When WPd2Au (R-3m) is calculated with LAK, the density of states N(E) averaged over approximately EF ± 0.2 eV is 0.757 states/eV per atom and the mean magnitude of the group velocity on the Fermi surface is 4.993 10⁵ m/s.

When Ti5In4 (I4/mmm) (shear strain of +4.5% between the [100] and [001] directions) is calculated with vdW-DF-C09, the density of states N(E) averaged over approximately EF ± 0.2 eV is 0.781 states/eV per atom.

When PtNi2CuCo4 (P4mm) is calculated with DFT (LDA), the density of states N(E) averaged over approximately EF ± 0.2 eV is 1.281 states/eV per atom, the spin polarization near the Fermi level is -72.24 % and the largest local magnetic moment (spin contribution) is 1.696 Bohr magnetons.

When TiNi4Au (F-43m) is calculated with DFT-HSE06, the density of states N(E) averaged over approximately EF ± 0.2 eV is 0.371 states/eV per atom.

We ran DFT-r2SCAN on Bi3AlO (Pm-3m) and found that its density of states N(E) averaged over approximately EF ± 0.2 eV is 0.612 states/eV per atom.

When YCo5 (P6/mmm) (uniaxially strained by +2% along [11-20], zero transverse strain) is calculated with AM05, the density of states N(E) averaged over approximately EF ± 0.2 eV is 1.613 states/eV per atom, the spin polarization near the Fermi level is -75.71 % and the largest local magnetic moment (spin contribution) is 1.443 Bohr magnetons. In experiments on unstrained YCo5 (P6/mmm), the ordered moment is 1.72 μB (for Co, polarized neutron diffraction).

When NbW2S3Te3 (Cm) (under biaxial strain of -1.2% in the (100) plane) is calculated with r2SCAN+D3(BJ), the density of states N(E) averaged over approximately EF ± 0.2 eV is 0.396 states/eV per atom, the strain energy is 2.219 meV per atom and the ⟨σ∥⟩ (tension positive) is -1.285 GPa.

When L12 FePt3 (Pm-3m) (under biaxial strain of -1.6% in the (001) plane) is calculated with DFT-r2SCAN (remark: not the ground state), the density of states N(E) averaged over approximately EF ± 0.2 eV is 0.579 states/eV per atom, the mean magnitude of the group velocity on the Fermi surface is 4.908 10⁵ m/s, the spin polarization near the Fermi level is -15.74 % and the largest local magnetic moment (spin contribution) is 3.631 Bohr magnetons. When unstrained FePt3 (Pm-3m) is measured, the ordered moment is 3.3 μB (for Fe).

When a sheet of TaSSe is calculated with DFT-PBEsol, the density of states N(E) averaged over approximately EF ± 0.2 eV is 0.807 states/eV per atom and the in-plane ⟨Y2D⟩ is 99.53 N/m.

We ran DFT-PBEsol on Ga4AlN2As3 (R3m) (-1% biaxial strain in the (0001) plane) and found that its density of states N(E) averaged over approximately EF ± 0.2 eV is 0.084 states/eV per atom, its strain energy is 2.354 meV per atom and its ⟨σ∥⟩ (tension positive) is -1.898 GPa.

When AgZrNO (P4/mmm) (pressurized to 5 GPa) is calculated with DFT-HSE06, the density of states N(E) averaged over approximately EF ± 0.2 eV is 0.174 states/eV per atom and the mean magnitude of the group velocity on the Fermi surface is 7.799 10⁵ m/s.

When CoNi3Fe4 (R3m) is calculated with DFT-PBEsol, the density of states N(E) averaged over approximately EF ± 0.2 eV is 1.215 states/eV per atom, the spin polarization near the Fermi level is -31.96 % and the largest local magnetic moment (spin contribution) is 2.446 Bohr magnetons.

When Hf3Zr3PtLi (R3) is calculated with HSE12s+SOC, the density of states N(E) averaged over approximately EF ± 0.2 eV is 0.879 states/eV per atom.

We ran r2SCAN+rVV10 on Cu4STe3 (P4mm) and found that its density of states N(E) averaged over approximately EF ± 0.2 eV is 0.556 states/eV per atom.

When Zr2PtCo3Si4 (P-4m2) is calculated with vdW-DF2, the density of states N(E) averaged over approximately EF ± 0.2 eV is 0.590 states/eV per atom.

We ran DFT-PBEsol on IrIn4 (Im-3m) (remark: doubtful) and found that its density of states N(E) averaged over approximately EF ± 0.2 eV is 0.824 states/eV per atom.